Calculated properties

According to DFT (PBEsol), neutral B at an interstitial site (Bᵢ) in hexagonal Re₂N (P6₃/mmc) (24-atom supercell, N-rich conditions) (remark: doubtful) has a defect formation energy of 2.25 eV.
According to DFT (PBEsol), Ta2NbVO8 (C222) has a ΔHf of -2.63 eV per atom.
At the PET-OMat-S (machine-learned potential) level, monoclinic Si₂Se₃S (C2) shows a ΔHf of -0.47 eV per atom.
According to DFT (PBEsol), the (1 0 0) orthorhombic Al₂Ba₃Si₂ surface (Immm) (t_film = 10.6 Å) has a N(E) within ~0.2 eV of EF of 0.922 states/eV per atom.
At the GFN1-xTB (tight binding) level, tetragonal SnGe₃ (P4̄m2) shows a Voigt–Reuss–Hill shear modulus of 27.05 GPa, a Young's modulus (Voigt–Reuss–Hill average) of 71.77 GPa, an enthalpy of mixing ΔH_mix with respect to pure Fd3̄m germanium and Fd3̄m tin of -144.8 meV atom⁻¹, a VRH Poisson's ratio of 0.327, an isotropic aggregate VP of 4.426 km/s and a S-wave velocity of the polycrystalline material of 2.247 km/s.
According to DFT (PBEsol), hexagonal Ru₆La₂Si₃Ge (P6̄m2) (remark: doubtful: the cell and its end members may not have kept one structure) has an enthalpy of mixing ΔH_mix from the P6/mmm end members LaRu₃Ge₂ and LaRu₃Si₂ of 1.432 meV atom⁻¹.
According to DFT-LDA, a neutral H interstitial in beta-Si3N4 (P63/m) (42-atom cell) (remark: doubtful) has a net μ_spin per cell of 0.207 Bohr magnetons and a maximum local spin moment of 0.007 Bohr magnetons.
According to PW91, the (110) surface of zinc-blende InSb (F-43m) (9.4 Å film) (remark: doubtful: it includes the strain energy of another functional's geometry) has a specific surface energy of 0.39 J/m².
As measured, CuS (Cmcm) has a = 3.763, b = 6.568, c = 16.225 Å (8 K, diffraction, on the paper's own axes). As measured, CuS (P63/mmc) has a density of 4.76 g/cm³. According to DFT (PBE), orthorhombic CuS (Cmcm) has a unit-cell parameter a of 3.783 Å, a unit-cell parameter b of 6.642 Å, a lattice parameter c of 16.43 Å, a calculated density of 4.613 g/cm^3, an average nearest-neighbour interatomic distance of 2.202 Å and a min. internuclear distance of 2.111 Å.
At the DFT (PBE) level, NbSiC2 (P3m1) shows a N(E) within ~0.4 eV of EF of 0.293 states/eV per atom.
At the TPSS level, the (1 1 0) tetragonal Pb₂SSe surface (P4/mmm) (t_film = 6.0 Å) shows an E_vac − E_CBM of 2.88 eV.
According to DFT (PBE), the (0 0 1) orthorhombic Ni₂Ge surface (Pnma) (t_film = 14.6 Å) has a specific surface energy of 1.55 J/m².
According to vdW-DF-cx, a neutral As self-interstitial (Asᵢ) in Nb₂CAs MAX phase (32-atom simulation cell) has a N(E) within ~0.4 eV of EF of 0.390 states/eV per atom.
According to PBE+D3, a free-standing 2D crystal of monoclinic Ga₄In₂SeS₅ (Cm) (thickness 1 layer) (remark: doubtful) has an IP of 6.05 eV.
Measurements on unstrained AgCl (Fm-3m) find a band gap of 3.0 eV. At the DFT-LDA level, orthorhombic AgCl (Immm) (+3% biaxial strain in the (110) plane) shows a calculated widest band gap in the vicinity of the Fermi level of 0.640 eV and a calculated HOMO-LUMO gap of 0.640 eV.
At the DFT (PBEsol) level, Cd substituting for Au in A15 V3Au (Pm-3n) (1 in 8) (remark: doubtful) shows a net μ_spin per cell of 0.931 Bohr magnetons.
According to AM05, a neutral Ru vacancy in RuGa3 (P42/mnm) (32-atom cell) has a calculated HOMO-LUMO gap of 0.000 eV.
At the DFT (PBEsol) level, the (0001) rhombohedral AlCoO₃ surface (R3̄) (t_film = 4.3 Å) shows an E_vac − E_CBM of 2.99 eV.
At the PBEsol+D3(BJ) level, Sb incorporated on the Ge sublattice (Sb_Ge) in rhombohedral CdGeO₃ (R3̄c) (substitution level 1/8) (remark: doubtful: it includes the strain energy of another functional's geometry) shows a substitutional energy of 1.58 eV.
According to optB88-vdW, the (0 1 0) orthorhombic GeSiO₄ surface (Cmmm) (t_film = 9.2 Å) has an IP of 7.74 eV.
At the LDA+U level, trigonal SnTi₃O₈ (P3m1) (remark: doubtful: it includes the strain energy of another functional's geometry) shows an enthalpy of mixing ΔH_mix from the P63/mmc end members TiO₂ and SnO₂ of -13.24 meV atom⁻¹.
At the r2SCAN meta-GGA level, a neutral vacancy on the Sc sublattice (V_Sc) in cubic Sc₂CoLi (Fm3̄m) (32-atom simulation cell) shows a N(E) within ~0.4 eV of EF of 0.731 states/eV per atom.
According to DFT (PBEsol), Zr incorporated on the La sublattice (Zr_La) in NaCl-type LaAs (substitution level 1/27) (remark: doubtful) has a substitutional energy of 0.87 eV.
At the HSE06 hybrid DFT level, a free-standing 2D crystal of TaS₂ (remark: doubtful: this k-mesh is coarse for a metal) shows an electron work function of 6.02 eV.